NiSe (space group P-3m1) / BEEF-vdW / volume 20.2 Å³/atom; vs measured: NiSe (P63/mmc): volume = 15.51 Å³/atom (diffraction)
Hf2Zr3Se4Te6 (space group Cm) / r2SCAN+D3(BJ) / cell parameter a 24.20 Å / unit-cell parameter b 3.889 Å / c-axis length 9.454 Å / density 6.549 g/cm^3 / mean nearest-neighbor separation 2.755 Å / β (conventional cell) 102.6 degrees
LiCu₂Si (space group No. 225), (110) surface, 4.0 Å film / HSE12s (remark: doubtful) / mean density of states in a window of roughly ±0.2 eV centred on EF 0.226 states/eV per atom
Hf₆InAl (space group No. 123), neutral V_Hf (next to 8 Hf and 4 In), 32-atom cell, from the pure elements / SevenNet-l3i5 (machine-learned potential) / defect formation energy 1.25 eV
VW₄Si₃ (space group No. 140), (101) surface, 10.7 Å film / HSE06 hybrid DFT / calculated VBM–CBM gap 0.00 eV
PtNi₄Cu₄ (space group No. 139), (100) surface, 15.2 Å film / r2SCAN meta-GGA (remark: doubtful: the reference from which the result counts may be unsound) / surface energy per unit area 2.08 J/m^2
Sn₂SSe₃ (space group No. 31) / HSE06+D3 / calculated min. direct gap 1.482 eV
kesterite-type Cu₂ZnSnS₄ / r2SCAN meta-GGA / calculated width of the largest electronic gap close to EF 0.474 eV / calculated energy of the lowest unoccupied state relative to the highest occupied state 0.474 eV
VWFe₂ (space group No. 123), (110) surface, 3.9 Å film / PBEsol+SOC (remark: doubtful) / electron work function 4.30 eV
Sr₂MgZn (space group No. 123) / DFT-LDA (remark: doubtful: it includes the strain energy of another functional's geometry) / heat of formation -0.10 eV/atom
VHfNbC3 (space group P3m1) / HSE06 hybrid DFT / mean density of states in a window of roughly ±0.2 eV centred on EF 0.213 states/eV per atom
NbFeGe (space group No. 62) / DFT-LDA / calculated VBM–CBM gap 0.00 eV